formula  symmetry  system  theory  remark  result  experiment
MgV₂O₆  Amm2  -  DFT-r2SCAN  -  average volume per atom 15 Å^3/atom  MgV2O6 (C2/m): volume 11.28 Å³/atom (diffraction)
Cd₂Mg₂SSe₃  Amm2  -  DFT-r2SCAN  -  effective mass of electrons 0.18 m_e  -
ScIrCu₆  Fm-3m  -  PET-MAD-S 1.6 (machine-learned potential)  -  Voigt–Reuss–Hill shear modulus 61.72 GPa; E_Hill 161.9 GPa; elastic stiffness coefficient c11 178.8 GPa; elastic stiffness coefficient c12 124.9 GPa; elastic stiffness coefficient c44 106.4 GPa; isotropic Poisson ratio (VRH) 0.311  -
MoRu₃Al₂  Cmmm  -  DFT-r2SCAN  -  density of electronic states g(E) within roughly 0.2 eV on either side of the Fermi level 0.323 states/eV per atom; ħω_p (directional average) 3.703 eV; direction-averaged resistivity scaling figure of merit (ρ_0λ) 18.59 10⁻¹⁶ Ω m²  -
Pb₄SnSTe₄  R-3m  under biaxial strain of +2% in the (10-10) plane  DFT-r2SCAN  -  lowest ω_opt(Γ) (< 0 if imaginary) -46.49 cm-1  -
HgAlSBr  Cm  -  DFT-PBEsol  -  reciprocal of the direction-averaged inverse hole effective mass 0.799 m_e  -
LiTaSe₂  P-6m2  -  DFT-r2SCAN  -  ΔE_f -1.1 eV per atom  -
BaMn₂Sn₂  I4/mmm  +1.5% shear, axes [100] and [001]  PBEsol+DMFT  -  calculated E_g 0.0 eV  -
Pt₂B  P6₃/mmc  under biaxial strain of +1.5% in the (0001) plane  DFT-HSE06  without LO-TO splitting  maximum zone-center phonon frequency (no LO-TO splitting) 498 cm-1  -
hexagonal close-packed Rh  -  external pressure of 12 GPa  MN15-L  doubtful  mean Fermi speed 4.130 10⁵ m/s  -
Ni₃GaSi₂  P6/mmm  -  MACE-MPA-0 (machine-learned potential)  -  elastic stiffness coefficient c44 72.80 GPa; isotropic Poisson ratio (VRH) 0.264; isotropic aggregate V_P 6.710 km s⁻¹; polycrystalline shear wave velocity 3.801 km s⁻¹; Debye temperature derived from elastic moduli 530.1 K  -
SrYIr₄  F-43m  -  N12-SX  -  average volume per atom 18 Å^3/atom  -
YNi₂P₂  P-3m1  -  DFT (LDA)  doubtful: it includes the strain energy of another functional's geometry  ΔE_f -1.0 eV per atom  -
BeZn3O4  I-42m  -  DFT-PBEsol  -  ΔE_f -1.8 eV per atom  -
AgRh₄Ti₅  P4/mmm  -  DFT-r2SCAN  -  density of electronic states g(E) within roughly 0.2 eV on either side of the Fermi level 1.121 states/eV per atom  -
Cd₃Pt₄Li  I4/mmm  -  BEEF-vdW  -  calculated E_g 0.0 eV  -
Ti₂Bi₅O₁₂  C2/m  -  MACE-MPA-0 (machine-learned potential)  without LO-TO splitting  maximum zone-center phonon frequency (no LO-TO splitting) 610 cm-1  -
TaWS₂Te₂  P3m1  -  DFT-r2SCAN  -  density of electronic states g(E) within roughly 0.2 eV on either side of the Fermi level 0.532 states/eV per atom  -
ZrPt₂S₂Se₄  P3m1  -  rVV10  -  lowest ω_opt(Γ) (< 0 if imaginary) 25.96 cm-1  -
L12-ordered Au₃Cu  -  -  DFT-r2SCAN  doubtful: the k-mesh, or the interpolation on it, may be too coarse  density of electronic states g(E) within roughly 0.2 eV on either side of the Fermi level 0.319 states/eV per atom; mean Fermi speed 8.980 10⁵ m/s  -
InGaO3  Cmc21  -0.75% uniaxial strain along [100]  HSE06+D3(BJ)  -  average volume per atom 12 Å^3/atom  unstrained InGaO3 (P63/mmc): volume 11.42 Å³/atom (diffraction)
La₂PTe  R-3m  at the lattice parameters of La₂AsTe  SG4  -  ρλ perpendicular to the c-axis 19.87 10⁻¹⁶ Ω m²; out-of-plane (c-axis) ρλ product 33.20 10⁻¹⁶ Ω m²  -
MgZnO2  Cmmm  +1% biaxial strain in the (001) plane  WC  -  energy difference ΔE with respect to the unstrained lattice 0.998 meV/atom; average in-plane stress (tensile positive) 1.236 GPa  -
AgTlTe₂  C2/m  -  DFT-PBEsol  -  density of electronic states g(E) within roughly 0.4 eV on either side of the Fermi level 0.616 states/eV per atom; highest Γ-point phonon frequency of the simulation cell 129.4 cm-1  -
ordered MgTe₀.₂₅Se₀.₇₅  Pm-3m  -  AM05  -  average volume per atom 22 Å^3/atom  -
Mg₃Sc₃Zn₂Al  P-62m  -  DFT-HSE06  -  average volume per atom 20 Å^3/atom  -
MgLiCuZn  F-43m  -  DFT-r2SCAN  -  density of electronic states g(E) within roughly 0.2 eV on either side of the Fermi level 0.290 states/eV per atom; mean Fermi speed 11.40 10⁵ m/s  -
CdHfN₂  I-42d  -  LAK  doubtful: it includes the strain energy of another functional's geometry  ΔE_f -1.0 eV per atom  -
TiPt₃In₂  P4/mmm  -  MACE-MPA-0 (machine-learned potential)  doubtful: it relaxed to a cell whose proportions differ from the given one's by over 8%  bulk modulus B 149 GPa  -
TiW3  Immm  -  SevenNet-0 (machine-learned potential)  -  ΔE_f -0.3 eV per atom  -
ordered AlAs₀.₂₅Sb₀.₇₅  Pmm2  -  DFT-PBEsol  -  calculated E_g 0.8 eV  -
BaCu₂HfS₄  I222  uniaxially strained by +1.2% along [100]  DFT-PBEsol  -  lowest ω_opt(Γ) (< 0 if imaginary) -27.24 cm-1; average electronic part of the relative permittivity 7.200; static refractive index n(0) averaged over directions 2.683  -